DFT results

According to MACE-MPA-0 (machine-learned potential), the Al2 Ti1(111) surface (Fm-3m, no. 225) (film thickness 7.1 Å) (remark: doubtful: the cells may differ in a second way, such as a distortion that only some of them made, so their differences needn't come from the stated change) has a surface energy per unit area of 0.70 J/m^2. In experiments on bulk PbSe0.5Te0.5 (alloy, Fm-3m), the band gap is 0.3 eV (300 K, optical gap). According to LDA, the ordered PbSe0.5Te0.5(11-20) surface (R-3m, no. 166) (film thickness 4.5 Å) has a calculated bandgap of 1.31 eV. According to PET-OMAD-S (machine-learned potential), a neutral tungsten monovacancy (next to 6 S) in Mo1 S2 Se2 W1 (P3m1, no. 156) (36-atom supercell, elemental reference states) (remark: doubtful: it includes the strain energy of another functional's geometry) has an E_form of 5.81 eV. At the MEAM (force field) level, the (001) surface of CoCu2 (I4/mmm) (16.8 Å film) shows a surface energy per unit area of 1.39 J/m^2. According to r²SCAN, C5 Hf3 Ta2 (Immm, no. 71) (remark: doubtful: it includes the strain energy of another functional's geometry) has an E_f of -1.03 eV atom⁻¹. According to GGA-PBE, the C5 Hf6(110) surface (C2/m, no. 12) (film thickness 4.7 Å) has an average DOS within approximately ±0.2 eV of the Fermi level of 0.737 states/eV per atom. At the r²SCAN level, Pd3Pt2NiSi3 (Pm) shows a volume of 13.8 A^3/atom. At the rev-vdW-DF2 level, neutral interstitial sulfur in MoSeS (molybdenum sulfide selenide) (P-3m1, no. 164) (36-atom supercell, elemental reference states) shows an E_form of 1.18 eV. At the GGA-PBEsol level, the (11-20) surface of CoAgCu (P3m1) (5.3 Å film) (remark: not the ground state) shows a work function of 4.41 eV. At the GGA-PBE level, the Ru2 Si2 Y1(100) surface (I4/mmm, no. 139) (film thickness 8.3 Å) (remark: doubtful: it includes the strain energy of another functional's geometry) shows a surface energy per unit area of 2.20 J/m^2. At the LDA level, the (100) surface of In2O3 (C2/m) (12.9 Å film) (remark: doubtful: it includes the strain energy of another functional's geometry) shows a surface energy per unit area of 0.84 J/m^2. At the SevenNet-l3i5 (machine-learned potential) level, Mo1 Ti1 (Cmmm, no. 65) shows a volume of 16.1 A^3/atom.